Simulation summary

When Ag2PtF6 in P-3m1 is calculated with WC, the calculated smallest direct gap is 1.934 eV.
When KYbBr3 in Pm-3m is calculated with HSE06, the electron effective mass is 0.37 electron masses.
When orthorhombic Ti2BaO5 in Pnma, orthorhombic is calculated with evGW@r2SCAN, the calculated band gap is 5.58 eV. In the lab, Ti2BaO5 (C2) shows an optical gap of 3.4 eV (roughly, at an unstated temperature, from the optical absorption edge, on a single crystal).
When monoclinic CuBS2 in P21, monoclinic (ε_[001] = +0.75%, uniaxial) is calculated with v2-sregTM (remark: doubtful), the electron effective mass is 1.02 electron masses.
When orthorhombic Al3Ru4Ti in Cmmm, orthorhombic is calculated with r²SCAN, the energy relative to the I4/mmm order is 2.614 meV/atom.
We ran LDA on trigonal HgSbAs in P3m1, trigonal and found that its density of states within about 0.2 eV of the Fermi level is 0.296 states/eV per atom.
We ran HSE06 on cubic SnIr7 in Fm-3m, cubic and found that its calculated band gap is 0.00 eV.
When BaGa2GeO6 in R3 (R3 order with 33% unlike pairs) is calculated with WC (remark: doubtful: it includes the strain energy of another functional's geometry), the formation energy is -2.07 eV per atom.
We ran PBEsol on monoclinic Ag3Au2Ni4 in C2/m, monoclinic and found that its lowest optical phonon at the zone centre (negative if imaginary) is 64.64 cm⁻¹.
When rhombohedral Sn6AuPt in R-3, rhombohedral is calculated with HSE06, the bulk modulus is 66 GPa.
When trigonal TiNb3C2N2 in P3m1, trigonal is calculated with PET-OMat-S (machine-learned potential), the bulk modulus is 275 GPa.
We ran r²SCAN on orthorhombic Bi2Ba2O5 in Ima2, orthorhombic and found that its calculated smallest direct gap is 1.743 eV.
We ran r²SCAN on monoclinic SnAg4Pd2Mg8Si in C2/m, monoclinic and found that its lattice constant a is 15.65 Å, its lattice constant b is 4.610 Å, its lattice constant c is 8.050 Å, its density is 5.711 g/cm³, its mean distance to the nearest neighbour is 2.759 Å and its β of the conventional cell is 99.22 °.
When tetragonal Fe3Ta2Hf in P4/mmm, tetragonal (in the unit cell of NbTa2Fe3) is calculated with PBEsol, the magnetic moment is 0.30 μB per atom.
When AuCu2Sn4 in C2/m is calculated with r2SCAN+SOC, the density of states within about 0.2 eV of the Fermi level is 0.368 states/eV per atom.
We ran PBEsol on BaCuZn3 in Pm-3m (on the lattice of BaPtZn3) and found that its Poisson's ratio (Hill average) is 0.251, its longitudinal speed of sound in a polycrystal is 3.354 km/s, its transverse speed of sound in a polycrystal is 1.933 km/s and its elastic Debye temperature is 224.8 K.